PET-MAD-S 1.6 (machine-learned potential) predicts that AlAsGa$_{2}$P$_{2}$ (Imm2, #44) has a Voigt–Reuss–Hill shear modulus of 45.64 GPa and an E$_{Hill}$ of 113.4 GPa.

GFN1-xTB (tight binding) predicts that Si$_{7}$Sn$_{5}$ (Cm, #8) (biaxially strained by +2% in the (001) plane) has an atomic volume of 26.4 Å³ per atom.

DFT (PBEsol) predicts that Al$_{8}$Au$_{3}$Ti (C222, #21) has a mean density of states in a window of roughly ±0.4 eV centred on E$_{F}$ of 0.404 states/eV per atom.

DFT (PBEsol) gives Nb2As3 (C2/m) a crystallographic density D$_{x}$ of 7.343 g cm⁻³, a mean nearest-neighbour (NN) spacing of 2.565 Å, a unit-cell parameter a of 13.69 Å, a lattice parameter b of 3.296 Å, a lattice parameter c of 9.967 Å and a β (conventional cell) of 124.3 degrees.

GW (G0W0@PBE) predicts that zirconium oxide (P4$_{2}$/nmc, #137) (+3% axial strain in the [001] direction) has a calculated smallest direct gap of 5.750 eV. As measured, ZrO2 (tetragonal, P42/nmc) has a smallest direct gap of 5.87 eV (film, nanostructure, 5 nm layers in Al2O3 nanolaminate, Al2O3 absorption subtracted, optical transmission and reflection).

r²SCAN+D3(BJ) gives α-beryllium dichloride (Ibam, #72) (biaxially strained by +2% in the (100) plane) a lattice parameter b of 9.929 Å, a lattice parameter c of 5.307 Å, a crystallographic density D$_{x}$ of 1.972 g cm⁻³, a mean nearest-neighbour (NN) spacing of 2.034 Å, a shortest Be–neighbor distance in the first coordination shell of 2.034 Å and a longest Be bond length in the first coordination shell of 2.034 Å. As measured, BeCl2 (Ibam) has a = 5.285, b = 9.807, c = 5.227 Å (diffraction, on the paper's own axes). As measured, unstrained BeCl2 (orthorhombic, Ibam) has a density of 1.9 g/cm³ (298 K).

BLYP predicts that AlCrHfN$_{3}$ (I4mm, #107) has an atomic volume of 10.4 Å³ per atom.

LDA (VWN) gives AlCTi$_{2}$ MAX phase (at 9 GPa) a mean density of states in a window of roughly ±0.2 eV centred on E$_{F}$ of 0.349 states/eV per atom.

DFT (PBE) gives Al$_{3}$As$_{3}$GaP (Cm, #8) (+1.6% axial strain in the [010] direction) a CBM effective mass of 0.11 mₑ.

DFT (PBE) predicts that O$_{6}$Sr$_{2}$VZr (P4/mmm, #123) has an elastic stiffness c13 of 88.90 GPa, an elastic stiffness c33 of 304.0 GPa, an elastic stiffness c44 of 86.16 GPa and a max. atomic spin moment m$_{s}$ of 0.749 μB.

r2SCAN meta-GGA gives geikielite (magnesium metatitanate) (R$\bar{3}$, #148) (at 2.5 GPa) (remark: doubtful) a CBM effective mass of 4.01 mₑ.

revTPSS predicts that ordered SnS$_{1.25}$Se$_{0.75}$ (Pm, #6) (Pm configuration, 33% heteroatomic pairs) (remark: doubtful: it includes the strain energy of another functional's geometry) has a formation energy from the elements of -0.43 eV per atom.

rSCAN gives MnZn (Pm$\bar{3}$m, #221) a mean density of states in a window of roughly ±0.2 eV centred on E$_{F}$ of 0.502 states/eV per atom, an average v$_{F}$ of 6.197 10⁵ m/s, a near-E$_{F}$ spin polarization of -41.96 % and a max. atomic spin moment m$_{s}$ of 3.805 μB. In the lab, Mn0.50Zn0.50 (alloy, β1, CsCl type, Pm-3m) shows an ordered moment of 3.4 μB (for Mn, canted, total Mn moment, neutron diffraction).

DFT (PBEsol) gives a sheet of HfSSe a min. optical phonon freq. at Γ (imag. as negative) of 111.6 1/cm.

rev-vdW-DF2 predicts that δ-gallium(II) selenide (+0.5% axial strain in the [11$\bar{2}$0] direction) has a CBM effective mass of 0.09 mₑ. In the lab, unstrained GaSe (phase not stated) shows an electron mass of 0.3 m_e (along c, direct-gap conduction band minimum).

SevenNet-0 (machine-learned potential) gives ordered Sc$_{0.875}$Al$_{0.125}$N (C2/m, #12) a Voigt–Reuss–Hill shear modulus of 106.1 GPa, an E$_{Hill}$ of 268.8 GPa, a Voigt-Reuss-Hill Poisson ratio ν$_{VRH}$ of 0.267, a longitudinal wave speed c$_{L}$ in a polycrystal of 8.864 km/s, a polycrystalline transverse sound velocity of 4.998 km/s and a θ$_{D}$ from the mean sound velocity of 742.3 K.

DFT (PBEsol) predicts that AsNb$_{2}$S$_{4}$Sc (P$\bar{3}$m1, #164) (remark: doubtful) has a mean density of states in a window of roughly ±0.2 eV centred on E$_{F}$ of 0.268 states/eV per atom.

PBEsol+D3(BJ) predicts that ClHNa$_{2}$ (R$\bar{3}$m, #166) ((10$\bar{1}$0)-plane biaxial strain: +1%, cell clamped out of plane) has a strain energy per atom of 0.737 meV per atom and an average in-plane stress (σ$_{xx}$ + σ$_{yy}$)/2 (tensile > 0) of 0.603 GPa.

GFN1-xTB (tight binding) gives In2PAs (Pm) an atomic volume of 27.2 Å³ per atom.

r2SCAN meta-GGA gives Pb2HfTiO6 (Fm-3m) a formation energy from the elements of -2.70 eV per atom.

HSE06@PBE predicts that Pb2P2O7 (P21/c) (+1.5% biaxial strain in the (001) plane) has a calculated smallest direct gap of 5.251 eV.

r2SCAN meta-GGA gives ordered Ta$_{0.25}$Nb$_{0.75}$Sb (Pmm2, #25) a calculated E$_{gap}$ of 0.00 eV.

DFT (PBE) gives In (Im-3m) an atomic volume of 27.3 Å³ per atom. As measured, In (I4/mmm) has a volume of 25.49 Å³/atom (diffraction).

mBJ gives tetragonal barium titanium oxide (in the PbTiO$_{3}$ lattice) (remark: doubtful) a directional harmonic mean hole mass ⟨1/m$_{h}$*⟩⁻¹ of 1.436 mₑ.

PET-OMat-S (machine-learned potential) predicts that Zr5C2N3 (R-3m) has a Voigt–Reuss–Hill shear modulus of 144.3 GPa, an E$_{Hill}$ of 357.8 GPa, an elastic stiffness c11 of 419.2 GPa, an elastic stiffness c12 of 130.3 GPa, an elastic stiffness c13 of 142.3 GPa and an elastic stiffness c33 of 397.3 GPa.

HSE06@PBE predicts that a 2D slab of molybdenum(IV) sulfide has an EA of 3.71 eV.

HSE06@PBE gives WMoSe2Te2 (P3m1) (+1.6% uniaxial strain along [1-100]) a calculated E$_{gap}$ of 0.59 eV.

HSE06@PBE predicts that Br$_{3}$KSr (P4/mbm, #127) has a calculated E$_{gap}$ of 5.05 eV.

WC gives Al$_{5}$InN$_{6}$ (P3m1, #156) a calculated smallest direct gap of 1.460 eV.

mBJ predicts that CdHgMg$_{2}$Te$_{4}$ (Cm, #8) (biaxially strained by +0.75% in the (001) plane) has a CBM effective mass of 0.20 mₑ.

MACE-MPA-0 (machine-learned potential) predicts that Ba$_{3}$C$_{2}$In$_{2}$Zr$_{3}$ (P$\bar{4}$m2, #115) has a min. optical phonon freq. at Γ (imag. as negative) of -204.5 1/cm.

EAM (force field) predicts that AgCo$_{5}$Cu$_{2}$ (Pm, #6) (biaxially strained by +0.8% in the (100) plane) has an atomic volume of 12.3 Å³ per atom.